Calculations on Nb4AlC3 [P63/mmc] with BEEF-vdW yield a C33 of 345 GPa, a C44 of 161 GPa and a C66 of 150 GPa. Calculations on rock-salt BaSe [Fm-3m] with GGA-PBEsol yield a C33 of 93.6 GPa, a C44 of 15.4 GPa and a C66 of 15.4 GPa. With vdW-DF-cx, we obtain for NH4Cl [P-43m] a C33 of 46.4 GPa, a C44 of 15.0 GPa and a C66 of 15.0 GPa. Calculations on YB₆ [Pm-3m] with vdW-DF2 yield a C33 of 432 GPa, a C44 of 37.2 GPa and a C66 of 37.2 GPa. Calculations on CdTe with PBE0 yield a C33 of 51.8 GPa, a C44 of 21.3 GPa and a C66 of 21.3 GPa. In experiments on CdTe (F-43m), the C44 is 19.94 GPa (zincblende, 298 K). With HSE, we obtain for CsCl-type TlBr [Pm-3m] a C33 of 37.5 GPa, a C44 of 5.8 GPa and a C66 of 5.8 GPa. In the lab, TlBr (Pm-3m) shows a C44 of 7.56 GPa (cubic, single crystal, 293 K). With AM05, we obtain for calcite-type MgCO₃ a C33 of 141 GPa, a C44 of 51.4 GPa and a C66 of 86.1 GPa. When it is measured, the C33 is 153.7 GPa (Brillouin spectroscopy), the C44 is 54.8 GPa (magnesite) and the C66 is 93 GPa (Brillouin scattering). With PBE+D3, we obtain for Na2Mg(CO3)2 [R-3] a C33 of 99.7 GPa, a C44 of 22.7 GPa and a C66 of 64.4 GPa. With AM05, we obtain for K2NiF4-type Sr₂RuO₄ a C33 of 246 GPa, a C44 of 64.1 GPa and a C66 of 58.8 GPa. In experiments on it, the C33 is 257.2 GPa (tetragonal layered perovskite, single crystal, 4 K, resonant ultrasound spectroscopy), the C44 is 65.7 GPa (300 K, resonant ultrasound spectroscopy) and the C66 is 61.2 GPa (300 K, resonant ultrasound spectroscopy). With optB86b-vdW, we obtain for Gd₃Ga₅O₁₂ [Ia-3d] a C33 of 263 GPa, a C44 of 82.2 GPa and a C66 of 82.2 GPa. In experiments on it, the C44 is 90.42 GPa (garnet, single crystal). Calculations on CaMgSiO₄ olivine with r2SCAN+D4 yield a C33 of 236 GPa, a C44 of 65.4 GPa and a C66 of 52.6 GPa. Calculations on gamma-Ni₂SiO₄ with vdW-DF-cx yield a C33 of 351 GPa, a C44 of 84.4 GPa and a C66 of 84.4 GPa. When Ni2SiO4 (Fd-3m) is measured, the C44 is 106 GPa (single crystal, 293 K, Brillouin spectroscopy). Calculations on Ru with GGA-PBE yield a C33 of 642 GPa, a C44 of 186 GPa and a C66 of 193 GPa. When it is measured, the C33 is 624 GPa (hexagonal, single crystal, 298 K), the C44 is 180.6 GPa (hcp, single crystal, 298 K, adiabatic) and the C66 is 191.3 GPa (hcp, single crystal, 173 K). Calculations on O'3-NaNiO₂ with revPBE+D3 yield a C33 of 193 GPa, a C44 of 69.0 GPa and a C66 of 79.1 GPa. With GGA-PBEsol, we obtain for diopside (CaMgSi2O6) [C2/c] a C33 of 258 GPa, a C44 of 75.3 GPa and a C66 of 70.4 GPa. With vdW-DF3-opt2, we obtain for sillenite Bi₁₂GeO₂₀ a C33 of 125 GPa, a C44 of 26.6 GPa and a C66 of 26.6 GPa. Measurements on it find a C44 of 25.5 GPa (single crystal, constant electric field).